Simulation summary

Cs$_2$K$_4$Zn$_2$O$_5$ in P4$_2$/mnm, #136 (no spin) was studied in r²SCAN+rVV10, where its bulk modulus B equals 42 GPa.
monoclinic Cr$_3$Te$_4$ was studied in r2SCAN, where its G equals 29 GPa and its Young's modulus E equals 73 GPa.
Within r2SCAN, the (111) surface plane of Ta$_2$Si in I4/mcm, #140 is found to have a work function of 4.12 eV.
Within r2SCAN, the (101) surface plane of HfFeAl in Cmcm, #63 is found to have an E$_{surf}$ of 2.22 J m⁻².
W$_2$MnB$_2$ in P4/mbm, #127 was studied in r2SCAN, where its net magnetization equals 0.00 μB per atom.
Ti$_6$PtZn in Pm-3, #200 was studied in r2SCAN, where its bulk modulus B equals 138 GPa.
Ni$_5$Pt$_2$ in P4/mmm, #123 was studied in r2SCAN, where its formation enthalpy equals -0.09 eV/atom.
SrNi$_2$(AsO$_4$)$_2$ in R-3, #148 was studied in r²SCAN+U, where its largest atom-resolved magnetic moment equals 1.71 μ_B, its magnetic polarization J equals 0.00 T and its energy advantage of parallel spin alignment over the best alternative arrangement equals -4 meV per magnetic atom.
Mn$_2$Fe$_{21}$B$_6$ in Fm-3m, #225 was studied in r2SCAN, where its cell volume per atom equals 10.5 Å^3/atom.
Within r2SCAN, MnCoP$_2$ in Pmn2$_1$, #31 is found to have a net magnetization of 0.00 μB per atom.
Within r2SCAN, Tl$_2$Ag$_2$ThSe$_4$ in C2/m, #12 is found to have a G of 16 GPa and a Young's modulus E of 42 GPa.
The (001) surface plane of Cs$_2$SiO$_2$S in C2/m, #12 was studied in r²SCAN+rVV10, where its E$_{surf}$ equals 0.31 J m⁻².
Y2IrGe2 in C2/m was studied in r2SCAN, where its G equals 58 GPa and its Young's modulus E equals 148 GPa.
The (331) surface plane of C15 SrRh$_2$ was studied in r2SCAN, where its E$_{surf}$ equals 1.30 J m⁻².
Within r2SCAN, FeNi2B in Pnma is found to have a calculated density of 8.02 g/cm3, a formation energy ΔE$_{cp}$ relative to the most competing phases of 37 meV atom⁻¹, a cohesive energy of the solid of 5.24 eV/atom and a density of states at the Fermi level of 0.53 per eV per atom.
The (100) surface plane of wurtz-stannite AgCd$_2$GaS$_4$ was studied in r²SCAN+rVV10, where its E$_{surf}$ equals 0.56 J m⁻².
Within the RPA on formation and cohesion (on r²SCAN's orbitals), As$_2$TeSe$_2$ in C2/m, #12 is found to have a compound formation energy from RPA total energies of -0.09 eV/atom and a RPA atomization energy per atom of 2.61 eV/atom.
CaNi$_2$O$_4$ in Cmcm, #63 was studied in r²SCAN+DMFT at 600 K, where its magnetic-ion contribution to the states at the poorer edge of that gap equals 0.00 %.
In the lab, BeSiN2 (Pna21) shows a volume of 8.36 Å³/atom (diffraction). Within r2SCAN, orthorhombic BeSiN$_2$ in Pna2$_1$, #33 is found to have a cell volume per atom of 8.3 Å^3/atom.
CuCrTeO6 in Pnn2 was studied in r2SCAN, where its formation enthalpy equals -1.34 eV/atom.
K$_2$Sn$_2$Se$_5$ in C2/c, #15 was studied in r²SCAN+rVV10, where its calculated density equals 4.42 g/cm3, its formation energy ΔE$_{cp}$ relative to the most competing phases equals -7 meV atom⁻¹ and its cohesive energy of the solid equals 3.34 eV/atom.
Pb$_2$TiO(SeO$_3$)$_2$ClF in P2$_1$, #4 was studied in r²SCAN+rVV10, where its formation enthalpy equals -1.77 eV/atom.
Within r2SCAN, InOF in Fddd, #70 is found to have a formation enthalpy of -2.31 eV/atom.
Ag$_2$SnTeSe$_2$ in Cc, #9 was studied in r²SCAN+rVV10, where its cell volume per atom equals 29.1 Å^3/atom.